[r2SCANh] CoB2O4 in C2/c, #15: V/N = 8 Å3/atom
[r2SCAN] KAu4Sn2 in I-4c2: net magnetic moment μ = 0.0 μB/atom
[RPBE] Ba8Ta7O24 (barium tantalum oxide) in P-3m1, #164, (0001) face: Ead of C using RPBE = 6.49 eV
[r2SCAN+rVV10, against HSE06's band edges] Mg4TeSe2S in P-4m2, #115, Te-site Sb: EC − ED = 2.16 eV, acceptor ionization energy = 1.51 eV, depth of the defect's deepest level from the nearer band edge = 1.35 eV, photon energy ħω_max at the maximum of the defect emission band = 1.05 eV, defect capture barrier Eb (classical) = 0.59 eV
[r2SCAN] GdGaO3 (gadolinium gallium oxide) in Pnma, #62, Cu interstitial (remark: with the framework broken): binding energy of a single interstitial Cu atom = -5.73 eV
[r2SCAN] Ca2AlGe2 (calcium aluminum germanide) in Ibam, #72, (010) face: adsorption energy E_ads of H at the r2SCAN level = -0.27 eV
[r2SCAN] TiMo2B2 (titanium molybdenum boride) in P4/mbm, #127: V/N = 11 Å3/atom
[r2SCAN] PdGe64 (palladium germanide) in R-3m, #166: net magnetic moment μ = 0.0 μB/atom
[r2SCANh] SrTi8Sn15O32 (strontium titanium tin oxide) in Cm, #8: calculated bandgap energy = 1.8 eV
[rev-vdW-DF2] alpha-SnSe: net magnetic moment μ = 0.0 μB/atom
[r2SCAN] TiTa2AlC2 (titanium tantalum aluminum carbide) in P6_3/mmc, #194, (0001) face: surface energy per unit area = 2.6 J m-2
[derived from r2SCAN, and from the RPA on the lowest face (on RPBE's orbitals, with r2SCAN's relaxation)] intermetallic ScCu4Al in Cmmm, #65: Rice–Thomson ratio μb/γ (b = atomic spacing, γ = RPA surface energy) = 8.3
[r2SCAN] V6SiC4 in P6_3/mmc, #194: ρ = 5.61 g cm⁻³, E_compound − E_competing phases = 82 meV atom⁻¹, E_coh = 6.32 eV atom⁻¹, density of states at the Fermi level = 0.68 per eV per atom
[r2SCAN] gupeiite (Fe3Si): V/N = 11 Å3/atom [measured: volume 11.24 Å³/atom (diffraction)]
[HSE06 (on a learned potential's structures, which DFT didn't relax again where its forces were small, with any size correction from that potential's own relaxations, and in HSE06's lattice)] MgNiO2 in P4/mmm: Em (Cu_i, lowest-barrier path, HSE06) = 0.365 eV
[r2SCAN+rVV10] Zr2Si (zirconium silicide) in I4/mcm, #140: V/N = 19 Å3/atom [measured: volume 19.29 Å³/atom (diffraction)]